r²SCAN predicts that tetragonal chromium tantalate (No. 109) has a calculated band gap of 2.2 eV. Experiment gives CrTaO4 (alloy, P42/mnm) a band gap of 2.82 eV (UV-vis diffuse reflectance).
HSE06 predicts that monoclinic AgIIn2Te3 (No. 8) has a calculated band gap of 1.3 eV.